Within BEEF-vdW, NaAcPb2S4 in Cmme is found to have a calculated band gap of 1.4 eV.
Within hybrid DFT (HSE06), WNb₂TaC₄ in R3̄m (R3̄m chemical order, 20% hetero-pairs) is found to have a calculated band gap of 0.0 eV.
ilmenite AgSbO₃ in R3̄ was studied in r2SCANh, where its calculated smallest direct gap equals 1.446 eV. Experimentally, AgSbO3 (Fd-3m) has a band gap of 2.3 eV (powder, spectroscopic ellipsometry).
Cs2MgGe in Cmcm was studied in B3LYP, where its calculated smallest direct gap equals 0.938 eV.
Within hybrid DFT (HSE06), alpha-PbO2-type SiO₂ is found to have a volume of 8 Å³/atom. Measurements on SiO2 (P3221) find a volume of 12.56 Å³/atom (diffraction).
Within DFT (r2SCAN), ZrSnO₃ in P4mm (ε_[110] = +1%, uniaxial) is found to have a volume of 15 Å³/atom.
Ir₃Fe in Cmcm was studied in SCAN+rVV10, where its density of states within about 0.4 eV of the Fermi level equals 0.875 states/eV per atom and its largest spin moment on one atom equals 3.051 μB.
S₂As₂O₉ in P2₁/c (external pressure of 1.5 GPa) was studied in HSE06+D3(BJ), where its calculated smallest direct gap equals 6.133 eV.
Within vdW-DF2, TiZnF₆ in Fm3̄m (remark: without LO-TO splitting) is found to have a highest zone-center phonon frequency of 642 cm-1.
Within rev-vdW-DF2, alpha-HgS (external pressure of 0.5 GPa) is found to have a mean electron effective mass of 0.76 m_e. Experimentally, HgS (zinc blende, F-43m) at ambient pressure has an electron mass of 0.05 m_e.
Within DFT (r2SCAN), Ni₄ZrSb in F4̄3m (biaxial ε∥ = -1.2%, (001) plane) is found to have a calculated band gap of 0.0 eV.
Within hybrid DFT (HSE06), LaNiO6Br in P312 (remark: not the ground state) is found to have a lattice constant a of 5.069 Å.
Sn₃PdRh₂La₂ in Amm2 (biaxial ε∥ = +1%, (001) plane) was studied in DFT (PBEsol), where its density of states within about 0.2 eV of the Fermi level equals 0.662 states/eV per atom, its energy relative to the unstrained cell equals 1.650 meV/atom and its mean in-plane stress, positive in tension equals 1.087 GPa.
Within DFT (r2SCAN), Al₃Rh₄Mg in Cmmm is found to have a lattice constant a of 6.006 Å, a lattice constant b of 12.01 Å, a lattice constant c of 2.989 Å, a density of 7.961 g/cm³, a mean distance to the nearest neighbour of 2.578 Å and a shortest distance from Rh to its first shell of neighbours of 2.563 Å.
Within DFT (r2SCAN), Ir₃Se₂Te₄ in C2/m (ε_[100] = -0.75%, uniaxial) is found to have a calculated band gap of 0.0 eV.
Y2WMoGe2C in Cm (-3% uniaxial strain along [001]) was studied in DFT (r2SCAN), where its energy relative to the unstrained cell equals 8.468 meV/atom and its uniaxial stress, positive in tension equals -4.901 GPa.
Within hybrid DFT (HSE06), VLiSe₂ in R3m (biaxial ε∥ = +0.75%, (0001) plane) is found to have a strain normal to the (0001) plane of -0.378 %.
Sc₂S₂Se in R3m was studied in vdW-DF, where its hole mass (harmonic mean over directions) equals 0.991 m_e.
Within r2SCAN+rVV10, indium beta-alumina (Al₁₁InO₁₇) (biaxial ε∥ = -1%, (101̄0) plane) is found to have an energy relative to the unstrained cell of 2.279 meV/atom and a mean in-plane stress, positive in tension of -3.478 GPa.
Ga₃InCo₂Y₄ in Cm (ε_[010] = -1.5%, uniaxial) was studied in DFT (r2SCAN), where its volume equals 21 Å³/atom.
Within optPBE-vdW, K₂Mg₂SbBi in I4̄m2 (remark: doubtful: it includes the strain energy of another functional's geometry) is found to have an energy relative to the P4mm order of -0.319 meV/atom.
HfBa₂OS₃ in Immm was studied in revTPSS, where its hole mass (harmonic mean over directions) equals 0.628 m_e.
Co₄Si in I4/m (120° spin spiral) was studied in WC, where its largest spin moment on one atom equals 0.002 μB and its energy relative to the parallel start equals 30.54 meV per Co atom.
C₆H₂B₂Cl₂O₄ in P1̄ (external pressure of 6 GPa) was studied in r2SCAN+D3(BJ), where its calculated smallest direct gap equals 3.527 eV.
Pt₆NiMn in I4/mmm was studied in MACE-MPA-0 (machine-learned potential), where its lowest optical phonon at the zone centre (negative if imaginary) equals 71.34 cm⁻¹.
Within hybrid DFT (HSE06), Au₂Cu₂AgNi₃ in R3m is found to have a calculated band gap of 0.0 eV.
WAs in Cmcm ((001) in-plane biaxial strain of +3%, no out-of-plane cell relaxation) was studied in DFT (r2SCAN), where its calculated band gap equals 0.0 eV.
Within DFT-LDA, H5PCl2 in Imm2 is found to have a volume of 17 Å³/atom.
Within MACE-MPA-0 (machine-learned potential), MnMg₃O₄ in Cmmm (remark: not the ground state) is found to have a shear modulus (Hill average) of 89.52 GPa, a Young's modulus (Hill average) of 224.4 GPa, a Poisson's ratio (Hill average) of 0.253, a longitudinal speed of sound in a polycrystal of 8.360 km/s, a transverse speed of sound in a polycrystal of 4.804 km/s and an elastic Debye temperature of 730.9 K.
CoCrTe in Cmcm (external pressure of 4 GPa) was studied in rVV10, where its volume equals 18 Å³/atom.
Within hybrid DFT (HSE06), AlGa₂InSb₄ in I4̄ is found to have a lattice constant a of 6.249 Å, a lattice constant c of 12.47 Å, a density of 5.237 g/cm³ and a mean distance to the nearest neighbour of 2.681 Å.
Ta₃NaLi₂O₉ in P3̄m1 was studied in hybrid DFT (HSE06), where its calculated band gap equals 3.6 eV.